{"formula": "Zr2NiSn", "sg": "P21/m", "xc": "DFT-r2SCAN", "volume per atom [A^3/atom]": 20.0}
{"formula": "Tl2ScCl5", "sg": "Cmcm", "xc": "r2SCAN+rVV10", "volume per atom [A^3/atom]": 33.4}
{"formula": "BaSe3", "sg": "P2_12_12, #18", "xc": "r2SCAN+rVV10", "volume per atom [A^3/atom]": 30.1, "observed": "BaSe3 (P-421m): volume = 28.15 Å³/atom (diffraction)"}
{"formula": "Ba(IO3)2·H2O", "sg": "C2/c", "xc": "DFT-r2SCAN", "volume per atom [A^3/atom]": 15.0, "observed": "volume = 14.91 Å³/atom (diffraction)"}
{"formula": "Cs2LaAcO4", "sg": "P2/m, #10", "xc": "DFT-r2SCAN", "volume per atom [A^3/atom]": 22.1}
{"formula": "cubic perovskite AgMgF3", "sg": "Pm-3m, #221", "xc": "DFT-r2SCAN", "volume per atom [A^3/atom]": 12.0}
{"formula": "Sb8S3", "sg": "R-3m, #166", "xc": "r2SCAN+rVV10", "volume per atom [A^3/atom]": 27.8}
{"formula": "Bi2NiTcO6", "sg": "P21/c", "xc": "r2SCAN+U", "volume per atom [A^3/atom]": 12.3}
{"formula": "FrCuInF6", "sg": "Imma, #74", "xc": "DFT-r2SCAN", "volume per atom [A^3/atom]": 17.2}
{"formula": "Na2MgSiSe4", "sg": "I-4", "xc": "r2SCAN+rVV10", "volume per atom [A^3/atom]": 26.0}
{"formula": "InVMo2O8", "sg": "P-3m1, #164", "xc": "r2SCAN+U", "volume per atom [A^3/atom]": 17.0}
{"formula": "PdPtCuSn", "sg": "F-43m, #216", "xc": "DFT-r2SCAN", "volume per atom [A^3/atom]": 15.5}
{"formula": "CsSrTaO4", "sg": "P2_1/m, #11", "xc": "DFT-r2SCAN", "volume per atom [A^3/atom]": 22.5}
{"formula": "K2BaMnBr6", "sg": "P2_1/c, #14", "xc": "r2SCAN+U+rVV10", "volume per atom [A^3/atom]": 33.6}
{"formula": "NiCu4ZnAl2", "sg": "P4/mmm", "xc": "DFT-r2SCAN", "volume per atom [A^3/atom]": 12.1}
{"formula": "CsLiUF8", "sg": "I-4, #82", "xc": "DFT-r2SCAN", "volume per atom [A^3/atom]": 17.8}
{"formula": "K5Co2O4", "sg": "P-1, #2", "xc": "DFT-r2SCAN", "volume per atom [A^3/atom]": 20.2}
{"formula": "Ta7Mo", "sg": "Cmmm", "xc": "DFT-r2SCAN", "volume per atom [A^3/atom]": 17.7}
{"formula": "CsLiPaSe3", "sg": "Cmcm", "xc": "r2SCAN+rVV10", "volume per atom [A^3/atom]": 30.3}
{"formula": "Ag3TaTe4", "sg": "P-43m, #215", "xc": "r2SCAN+rVV10", "volume per atom [A^3/atom]": 32.0}
{"formula": "Ni5SnSb", "sg": "P4/mmm, #123", "xc": "DFT-r2SCAN", "volume per atom [A^3/atom]": 13.9}
{"formula": "K(NH3)2Cl", "sg": "C2/c", "xc": "r2SCAN+rVV10", "volume per atom [A^3/atom]": 11.2}
{"formula": "CsCuPo", "sg": "C2/m, #12", "xc": "r2SCAN+rVV10", "volume per atom [A^3/atom]": 36.2}
{"formula": "Hf3Zr3RhSb2", "sg": "P-62m, #189", "xc": "DFT-r2SCAN", "volume per atom [A^3/atom]": 21.4}
{"formula": "VWMnCo9", "sg": "R3m, #160", "xc": "DFT-r2SCAN", "volume per atom [A^3/atom]": 11.4}
{"formula": "Sr3Cu4Zn4", "sg": "Immm, #71", "xc": "DFT-r2SCAN", "volume per atom [A^3/atom]": 21.3}
{"formula": "ScMn2B2", "sg": "I4/mmm, #139", "xc": "DFT-r2SCAN", "volume per atom [A^3/atom]": 11.0}
{"formula": "La4Cu2Sn5", "sg": "C2/m", "xc": "DFT-r2SCAN", "volume per atom [A^3/atom]": 27.0}
{"formula": "ScZr5", "sg": "P-62m", "xc": "DFT-r2SCAN", "volume per atom [A^3/atom]": 23.6}
{"formula": "CrSbO2F6", "sg": "P-1", "xc": "r2SCAN+U+rVV10", "volume per atom [A^3/atom]": 12.6}
{"formula": "CsBa2PuO5", "sg": "Immm, #71", "xc": "r2SCAN+U", "volume per atom [A^3/atom]": 20.0}
{"formula": "BaAcAlSe4", "sg": "P21/m", "xc": "r2SCAN+rVV10", "volume per atom [A^3/atom]": 29.7}